First-principles data

Q: What does r²SCAN+rVV10 give for NdAgGa₃ (I4mm)?
A: The volume is 19.7 Å³ per atom.

Q: What does r2SCAN give for InGa₃O₆ (Cm)?
A: The volume is 11.7 Å³ per atom.

Task: estimate the r²SCAN+rVV10 result for beta-Be₃N₂.
Answer: volume 6.8 Å³ per atom
Measurements on Be3N2 (Ia-3) find a volume of 6.75 Å³/atom (diffraction).

Task: estimate the r2SCAN result for Zr₆P₂N (C2/m).
Answer: volume 17.9 Å³ per atom

Q: What does r2SCAN give for CaSiO₃ (P2₁/c)?
A: The volume is 12.3 Å³ per atom.
Experimentally, CaSiO3 (P-1) has a volume of 12.56 Å³/atom (diffraction).

Task: estimate the r²SCAN+rVV10 result for MgCd₂Se₃ (Cmc2₁).
Answer: volume 27.6 Å³ per atom

Q: What does r2SCAN give for MgRh₂Sb (Fm3̄m)?
A: The volume is 15.7 Å³ per atom.

Q: What does r2SCAN give for VF₄ (P2₁/c)?
A: The volume is 12.8 Å³ per atom.
When VF4 (P21/c) is measured, the volume is 12.83 Å³/atom (diffraction).

Task: estimate the r²SCAN+rVV10 result for β-InSe (P63/mmc).
Answer: volume 29.6 Å³ per atom

Q: What does r2SCAN give for Ca4RhZn (F-43m)?
A: The volume is 28.1 Å³ per atom.

Task: estimate the r2SCAN result for Zr₃N₄ (C2/m) (NSP calculation).
Answer: volume 13.6 Å³ per atom
In experiments on Zr3N4 (I-43d), the volume is 10.94 Å³/atom (diffraction).

Task: estimate the r2SCAN result for AgGaCr₄S₈ (F4̄3m).
Answer: volume 18.4 Å³ per atom

Q: What does r²SCAN+rVV10 give for K2CdSnO4 (P2/c)?
A: The volume is 14.4 Å³ per atom.

Task: estimate the r²SCAN+rVV10 result for La16FeCu15Sb32 (I-42m).
Answer: volume 24.8 Å³ per atom

Q: What does r2SCAN give for MgZr₃C₂ (P6₃/mmc)?
A: The volume is 17.2 Å³ per atom.

Task: estimate the r2SCAN result for GdBiTe₃ (R3m).
Answer: volume 36.1 Å³ per atom

Task: estimate the HSE06 result for ZnAlON (P3m1).
Answer: volume 11.0 Å³ per atom

Q: What does LDA give for InHf4N3 (P63/mmc)?
A: The volume is 13.5 Å³ per atom.

Task: estimate the r2SCAN result for Be₃₅PdO₃₆ (Cm).
Answer: volume 7.0 Å³ per atom

Task: estimate the r²SCAN+rVV10 result for AgIn₃₁Sn₁₆S₁₆ (P2).
Answer: volume 30.2 Å³ per atom

Q: What does r²SCAN+rVV10 give for Ca₂AuP (P2₁/m)?
A: The volume is 23.3 Å³ per atom.

Q: What does r²SCANh give for Ba₈Pt₈WTe₇O₄₈ (P312)?
A: The volume is 15.3 Å³ per atom.

Q: What does r2SCAN give for Ra₃SiO₅ (I4/mcm)?
A: The volume is 18.1 Å³ per atom.

Task: estimate the r2SCAN result for Ba₂Mg₁₇ (R3̄m).
Answer: volume 26.6 Å³ per atom